Computed values

## trigonal ordered Hf0.5Ti0.5N (P3m1), +0.5% uniaxial strain along [1-100]
DFT-PBEsol results
lattice constant a: 3.105 Å
unit-cell edge length c: 14.97 Å
crystallographic density Dx: 10.16 g cm⁻³
average nearest-neighbour interatomic distance: 2.167 Å
shortest N–neighbor distance in the first coordination shell: 2.125 Å
longest center-to-vertex distance in the N coordination polyhedron: 2.237 Å

## HfPb (Pm-3m)
DFT-PBEsol results
lattice constant a: 3.571 Å
crystallographic density Dx: 14.06 g cm⁻³
average nearest-neighbour interatomic distance: 3.093 Å

## cubic ordered LiTa0.5Nb0.5O3 (Fm-3m), at 2.5 GPa
DFT (LDA) results
lattice constant a: 7.783 Å
crystallographic density Dx: 5.406 g cm⁻³
average nearest-neighbour interatomic distance: 2.105 Å
mean bond length between the Li site and its 12 nearest neighbours: 2.752 Å

## In5GaAlN7 (R3m), +1.2% biaxial strain in the (0001) plane
DFT-PBE results
lattice constant a: 3.493 Å
unit-cell edge length c: 59.24 Å
crystallographic density Dx: 6.119 g cm⁻³
average nearest-neighbour interatomic distance: 2.081 Å
shortest Al–neighbor distance in the first coordination shell: 1.878 Å
longest center-to-vertex distance in the Al coordination polyhedron: 2.082 Å

## rhombohedral ordered Sn0.5Si1.5GeC (R3m)
rev-vdW-DF2 results
lattice constant a: 3.165 Å
unit-cell edge length c: 44.71 Å
crystallographic density Dx: 4.781 g cm⁻³
average nearest-neighbour interatomic distance: 2.148 Å

## trigonal ordered Sn0.375Ge0.375Si0.25 (P3m1), -1% biaxial strain in the (11-20) plane
DFT-PBEsol results
lattice constant a: 4.165 Å
unit-cell edge length c: 13.66 Å
crystallographic density Dx: 5.056 g cm⁻³
average nearest-neighbour interatomic distance: 2.517 Å
shortest Si–neighbor distance in the first coordination shell: 2.360 Å
longest center-to-vertex distance in the Si coordination polyhedron: 2.573 Å

## monoclinic InGaAlN3 (Cm)
DFT-PBEsol results
lattice constant a: 12.11 Å
unit cell dimension b: 3.264 Å
unit-cell edge length c: 7.785 Å
crystallographic density Dx: 5.672 g cm⁻³
average nearest-neighbour interatomic distance: 1.943 Å
conventional unit-cell parameter β: 105.3 °

## trigonal WSiC2 (P3m1), -1.2% biaxial strain in the (0001) plane
DFT-PBEsol results
lattice constant a: 3.051 Å
unit-cell edge length c: 5.618 Å
crystallographic density Dx: 8.652 g cm⁻³
average nearest-neighbour interatomic distance: 1.919 Å
shortest Si–neighbor distance in the first coordination shell: 1.859 Å
longest center-to-vertex distance in the Si coordination polyhedron: 1.935 Å

## hexagonal ordered Ga0.5Al0.5BN2 (P-6m2), at 2 GPa
PBE+D3(BJ) results
lattice constant a: 2.903 Å
unit-cell edge length c: 11.76 Å
crystallographic density Dx: 3.374 g cm⁻³
average nearest-neighbour interatomic distance: 1.676 Å
shortest Al–neighbor distance in the first coordination shell: 1.676 Å
longest center-to-vertex distance in the Al coordination polyhedron: 1.676 Å

## 1T-CrSe2, +1.5% biaxial strain in the (0001) plane
rev-vdW-DF2 results
lattice constant a: 3.540 Å
unit-cell edge length c: 5.561 Å
crystallographic density Dx: 5.777 g cm⁻³
average nearest-neighbour interatomic distance: 2.489 Å
shortest Se–neighbor distance in the first coordination shell: 2.489 Å
longest center-to-vertex distance in the Se coordination polyhedron: 2.489 Å
measured: unstrained CrSe2 (octahedral coordination, P-3m1): a = 3.399, c = 5.915 Å

## orthorhombic NbMo2 (Fmmm)
DFT-PBE results
lattice constant a: 3.203 Å
unit cell dimension b: 4.562 Å
unit-cell edge length c: 13.54 Å
crystallographic density Dx: 9.562 g cm⁻³
average nearest-neighbour interatomic distance: 2.730 Å

## orthorhombic perovskite RbNbO3
DFT-PBEsol results
lattice constant a: 3.985 Å
unit cell dimension b: 5.793 Å
unit-cell edge length c: 5.820 Å
crystallographic density Dx: 5.595 g cm⁻³
average nearest-neighbour interatomic distance: 2.081 Å
measured: a = 3.994, b = 5.822, c = 5.865 Å (orthorhombic perovskite, single crystal, 293 K, single-crystal XRD, on the paper's own axes)

## tetragonal BaPbSn2O6 (I-42m), -3% biaxial strain in the (001) plane
DFT-PBE results
lattice constant a: 5.670 Å
unit-cell edge length c: 8.644 Å
crystallographic density Dx: 8.101 g cm⁻³
average nearest-neighbour interatomic distance: 2.198 Å
shortest O–neighbor distance in the first coordination shell: 2.045 Å
longest center-to-vertex distance in the O coordination polyhedron: 2.161 Å

## rhombohedral PdCoOS (R3m)
DFT-PBEsol results
lattice constant a: 3.017 Å
unit-cell edge length c: 19.07 Å
crystallographic density Dx: 7.072 g cm⁻³
average nearest-neighbour interatomic distance: 2.016 Å
shortest O–neighbor distance in the first coordination shell: 1.980 Å
longest center-to-vertex distance in the O coordination polyhedron: 2.002 Å

## orthorhombic CrW3C2N2 (Fmm2), -1.2% biaxial strain in the (001) plane
DFT-PBEsol results
lattice constant a: 5.476 Å
unit cell dimension b: 5.598 Å
unit-cell edge length c: 9.921 Å
crystallographic density Dx: 14.32 g cm⁻³
average nearest-neighbour interatomic distance: 2.116 Å
shortest N–neighbor distance in the first coordination shell: 2.129 Å

## SnSiGe2 (P-4m2)
DFT-PBE results
lattice constant a: 4.160 Å
unit-cell edge length c: 5.931 Å
crystallographic density Dx: 4.726 g cm⁻³
average nearest-neighbour interatomic distance: 2.515 Å